Computed values

orthorhombic RuIr$_4$Si$_5$ in No. 65 by PBEsol => mass per unit volume 12.92 g/cc, average nearest-neighbor distance 2.557 Å, a-axis lattice constant 3.975 Å, length of lattice vector b 19.91 Å, lattice constant c 3.282 Å, average distance from the Ir site to its 14 nearest neighbors 2.748 Å
trigonal SrCd$_2$N$_2$ in No. 164 by r2SCAN => mass per unit volume 6.786 g/cc, average nearest-neighbor distance 2.405 Å, a-axis lattice constant 3.807 Å, lattice constant c 6.639 Å, average distance from the Cd site to its 4 nearest neighbors 2.403 Å
rhombohedral S in No. 166, at 1.5 gigapascals by r²SCAN+D3(BJ) => mass per unit volume 2.634 g/cc, average nearest-neighbor distance 1.868 Å, average S-site bond length (first coordination sphere) 1.868 Å; vs observed: S (Fddd) at ambient pressure: density = 2 g/cm³ (293 K, crystalline)
hexagonal MnNi$_6$Mg in No. 187 by r2SCAN => mass per unit volume 7.769 g/cc, average nearest-neighbor distance 2.489 Å, a-axis lattice constant 5.092 Å, lattice constant c 4.105 Å, average distance from the Mg site to its 12 nearest neighbors 2.552 Å
tetragonal LiAgAlInS$_4$ in No. 82 by HSE06 => mass per unit volume 3.614 g/cc, average nearest-neighbor distance 2.349 Å, a-axis lattice constant 5.731 Å, lattice constant c 10.77 Å, average distance from the In site to its 4 nearest neighbors 2.472 Å
orthorhombic ordered Ga$_{0.5}$Al$_{0.5}$BAs$_2$ in No. 44 by HSE06 => mass per unit volume 4.767 g/cc, average nearest-neighbor distance 2.199 Å, a-axis lattice constant 7.429 Å, length of lattice vector b 7.454 Å, lattice constant c 10.52 Å
orthorhombic Ca$_2$Rh in No. 62 by r2SCAN => mass per unit volume 4.053 g/cc, average nearest-neighbor distance 2.942 Å, a-axis lattice constant 7.529 Å, length of lattice vector b 4.385 Å, lattice constant c 9.087 Å, minimum nearest-neighbour distance for Rh 2.880 Å
tetragonal DyCuPb in No. 129 by PBEsol => mass per unit volume 9.695 g/cc, average nearest-neighbor distance 2.885 Å
MoW3S7Te in P3m1 by r²SCAN+D3(BJ) => mass per unit volume 7.379 g/cc, average nearest-neighbor distance 2.434 Å, a-axis lattice constant 3.210 Å, lattice constant c 25.20 Å, average distance from the Mo site to its 6 nearest neighbors 2.410 Å
β-SbO2 in C2/c by PBEsol => mass per unit volume 6.669 g/cc, average nearest-neighbor distance 2.008 Å, a-axis lattice constant 12.05 Å, length of lattice vector b 4.875 Å, lattice constant c 5.396 Å, conventional unit cell angle β 104.9 degrees; vs observed: a = 12.057, b = 4.835, c = 5.384 Å (single crystal, single-crystal X-ray diffraction, on the paper's own axes); SbO2 (cervantite, Pna21): density = 6.59 g/cm³
tetragonal CoRh$_6$Pd in No. 123 by PBEsol => mass per unit volume 12.20 g/cc, average nearest-neighbor distance 2.626 Å, a-axis lattice constant 5.328 Å, lattice constant c 3.753 Å, average distance from the Pd site to its 12 nearest neighbors 2.682 Å
triclinic Pt$_2$NiPdTe$_8$ in No. 2 by r²SCAN+rVV10 => mass per unit volume 8.981 g/cc, average nearest-neighbor distance 2.638 Å, a-axis lattice constant 6.591 Å, length of lattice vector b 6.614 Å, lattice constant c 8.016 Å, average distance from the Te site to its 3 nearest neighbors 2.676 Å